Calculated properties

formula & space group & system & experimental value & theory & remark & result \\
\hline
titanium chromium nitride (TiCr$_{3}$N$_{4}$) & Pm$\bar{3}$m & - & - & PBEsol & not the ground state & volume 8.7 A^3/atom \\
MgSn5O6 & Cm & at 5 GPa & - & PBE+D3(BJ) & - & calculated minimum vertical band gap 0.750 eV \\
YNbN2S & P-6m2 & +1% uniaxial strain along [0001] & - & PBEsol & without LO-TO splitting & top zone-centre optical mode 798 cm^-1 \\
AsNb$_{2}$P & Cc & under biaxial strain of +1.6% in the (001) plane & - & PBEsol & - & E(ε) − E(0) 8.507 meV per atom; average in-plane normal stress (+ tensile, − compressive) 5.522 GPa \\
MgS$_{4}$SeZn$_{4}$ & R3m & +2.4% biaxial strain in (0001), no Poisson relaxation & - & mBJ & - & calculated E$_{gap}$ 3.10 eV \\
T′-Pr2CuO4 & I4/mmm & -0.5% biaxial strain in the (001) plane & - & PBE & - & (001) out-of-plane strain 0.274 % \\
gallium aluminum nitride (Ga$_{3}$AlN$_{4}$) & Pm & under biaxial strain of -0.75% in the (001) plane & - & PET-MAD-S 1.6 (machine-learned potential) & - & E(ε) − E(0) 1.603 meV per atom; average in-plane normal stress (+ tensile, − compressive) -3.066 GPa \\
BiFeO2S & P4mm & +4.5% uniaxial strain along [110] & - & r2SCAN+rVV10 & - & magnetic moment per atom 0.00 μB/atom \\
Al6P2As3Sb & Cm & -0.8% uniaxial strain along [001] & - & HSE06 & - & calculated E$_{gap}$ 2.04 eV \\
zinc indium gallium oxide (Zn$_{4}$InGaO$_{7}$) & P6$_{3}$/mmc & - & a = 3.285, c = 32.906 Å (single crystal, single-crystal XRD) & PBE & - & length of lattice vector a 3.330 angstrom; lattice parameter c 33.37 angstrom; theoretical density 5.783 g/cm^3; mean NN distance 2.001 angstrom; shortest Zn–neighbor distance in the first coordination shell 1.988 angstrom; maximum first-shell bond length around zinc 2.023 angstrom \\
CN$_{4}$Si$_{2}$ & P2$_{1}$/m & +2% strain applied along the [010] axis & - & LDA & - & calculated E$_{gap}$ 1.68 eV \\
lithium tantalum niobium oxide (Li$_{2}$TaNbO$_{6}$) & R3 & -0.8% strain applied along the [0001] axis & - & PBE & doubtful & electron effective mass 1.41 mₑ \\
magnesium tantalum oxide (MgTa$_{2}$O$_{6}$) & P4$_{2}$/mnm & +1.6% strain applied along the [001] axis & unstrained MgTa2O6 (P42/mnm): band gap 4.28 eV (absorption edge in optical transmission) & GLLB-SC & - & calculated minimum vertical band gap 5.319 eV \\
GeNi$_{8}$Si$_{7}$ & R3 & - & - & vdW-DF-cx & - & density of states within about 0.4 eV of the Fermi energy 0.370 states/eV per atom \\
barium carbide (Ba$_{2}$C) & R$\bar{3}$m & - & - & PBE+D3(BJ) & doubtful & density of states within about 0.2 eV of the Fermi energy 0.920 states/eV per atom \\
lanthanum scandium aluminum oxide (La$_{2}$ScAlO$_{6}$) & C2/m & under biaxial strain of +1.5% in the (100) plane & - & HSE06 & - & calculated E$_{gap}$ 5.28 eV \\
intermetallic Ni$_{2}$PtPd & I4/mmm & - & - & PW91 & - & magnetic moment per atom 0.54 μB/atom \\
intermetallic RuAl & P2$_{1}$3 & - & RuAl (Pm-3m): formation enthalpy -120 kJ/mol & PET-OMat-S (machine-learned potential) & - & formation energy from the elements -0.46 eV per atom \\
tin niobium germanide (SnNbGe$_{2}$) & P3m1 & - & - & PBE & - & volume 27.9 A^3/atom \\
lanthanum yttrium oxide (LaYO$_{3}$) & P3m1 & ε = +1.5% along [0001], all other strain components zero & - & PBEsol & - & mean NN distance 2.314 angstrom; shortest La–neighbor distance in the first coordination shell 2.332 angstrom; maximum first-shell bond length around lanthanum 2.596 angstrom \\
MoSSe & - & freestanding sheet & - & PBE & - & calculated minimum vertical band gap 1.708 eV \\
rubidium niobium fluoride (RbNbF$_{3}$) & Pm$\bar{3}$m & 12 GPa & - & vdW-DF-cx & - & volume 14.3 A^3/atom \\
Ge$_{3}$Si & R3m & - & - & GFN1-xTB (tight binding) & without LO-TO splitting & top zone-centre optical mode 322 cm^-1 \\
SSeW & R3m & - & - & LAK & doubtful: it includes the strain energy of another functional's geometry & formation energy from the elements -0.66 eV per atom \\